Computed values

C4H9PO4S (space group Pc); optB88-vdW (remark: doubtful: it includes the strain energy of another functional's geometry); formation energy: -0.5 eV per atom
TiSHCl (space group R3m, No. 160), ε_biax = -0.8% in the (0001) plane; HSE06+D3; lattice constant a: 3.214 Å; lattice constant c: 19.30 Å; density: 3.357 g/cm³; mean distance to the nearest neighbour: 2.157 Å; shortest distance from Ti to its first shell of neighbours: 1.856 Å; longest distance from Ti to its first shell of neighbours: 1.856 Å
Al6NiIrAg4 (space group P4mm, No. 99); SevenNet-l3i5 (machine-learned potential); volume: 15 Å³ per atom
Ti6Si2BC (space group C2/m); r2SCAN; lattice constant a: 10.34 Å; lattice constant b: 3.222 Å; lattice constant c: 8.342 Å; density: 4.377 g/cm³; mean distance to the nearest neighbour: 2.239 Å; β of the conventional cell: 90.15 °
Nb4Mo3Co2 (space group P-3m1); PBEsol; magnetic moment: 0.2 μB per atom
HfTe5 (space group Cmcm, No. 63); PET-MAD-S 1.6+D3(BJ) (machine-learned potential); volume: 33 Å³ per atom; vs measured: volume 32.95 Å³/atom (diffraction)
Heusler GaFe2Ti, ε_biax = +1.5% in the (001) plane; MACE-MPA-0 (machine-learned potential); energy relative to the unstrained cell: 4.240 meV/atom; mean in-plane stress, positive in tension: 3.601 GPa
Al6PAs2Sb3 (space group P1, No. 1), same cell size and shape as Ga6PAs2Sb3; PBEsol (remark: doubtful: it relaxed to a cell whose proportions differ from the given one's by over 8%); theoretical band gap: 0.6 eV